DFT results

With DFT (PBE), we obtain for Cd2B2O5 (cadmium pyroborate) (P-1) (+1.5% (010) biaxial strain, out-of-plane dimension fixed) an electron effective mass of 0.43 electron masses.
Calculations on Sr3ZnHF7 (Amm2) with revPBE+D3(BJ) (remark: doubtful) yield an electron effective mass of 1.28 electron masses.
With mBJ, we obtain for Hf2Zr3O10 (I4/mmm) an electron effective mass of 1.15 electron masses.
With DFT (r2SCAN), we obtain for defect chalcopyrite cadmium selenogallate (I-4) (+3% (001) biaxial strain) an electron effective mass of 0.17 electron masses. Measurements on unstrained CdGa2Se4 (I-4) find an electron mass of 0.14 m_e (single crystal, 13 K, analysis of measured exciton spectra).
With DFT (r2SCAN), we obtain for CaSrTi2O6 (P4mm) (remark: doubtful) an electron effective mass of 0.64 electron masses.
With PBEsol+D3, we obtain for Cu2InAlSe4 (P-3m1) (+2.25% strain along the [11-20] axis, no transverse cell relaxation) (remark: doubtful) an electron effective mass of 0.30 electron masses.
Calculations on alpha-gallium sesquioxide (+1.5% (0001) biaxial strain) with DFT-LDA yield an electron effective mass of 0.21 electron masses. Experimentally, Ga2O3 (alpha (corundum, rhombohedral), R-3c) has an electron mass of 0.316 m_e (film, along c, infrared ellipsometry).
Calculations on half-Heusler hafnium nickel stannide (F-43m) with DFT (PBE) yield an electron effective mass of 0.51 electron masses.
Calculations on Hf4S7Se (P3m1) (-2.25% (0001) biaxial strain, out-of-plane dimension fixed) with DFT-LDA yield an electron effective mass of 0.38 electron masses.
Calculations on ScAlSi2O7 (C2) (+1.5% biaxial strain in the (100) plane) with DFT (PBE) yield an electron effective mass of 1.68 electron masses.
Calculations on SrSnSe2 (Fd-3m) with DFT (PBE) yield an electron effective mass of 0.26 electron masses.
Calculations on Pb2SrTi3O9 (Amm2) with DFT (r2SCAN) yield an electron effective mass of 0.81 electron masses.
Calculations on AgCu5I6 (Pm) ([010] axis strained uniaxially by +1.5%) with GFN1-xTB (tight binding) yield an electron effective mass of 0.20 electron masses.
With PBE+D3(BJ), we obtain for Al2TeSe (P-6m2) (shear strain of +4.5% between the [11-20] and [0001] directions) (remark: doubtful) an electron effective mass of 0.43 electron masses.
With DFT (r2SCAN), we obtain for Pb2ZrSnO6 (P4mm) (+1% (110) biaxial strain) an electron effective mass of 0.38 electron masses.
With optB88-vdW, we obtain for Cd4ZnTe5 (Imm2) (-4.5% (001) biaxial strain, out-of-plane dimension fixed) an electron effective mass of 0.07 electron masses.